Simulation summary

CO2 in C2, No. 5 / optB86b-vdW / V/N: 9 A^3/atom; vs measured: CO2 (Pa-3): volume = 14.82 Å³/atom (150 K, diffraction)
LiTl2CuSiTe4 in C222, No. 21 / r²SCAN+rVV10 / V/N: 28 A^3/atom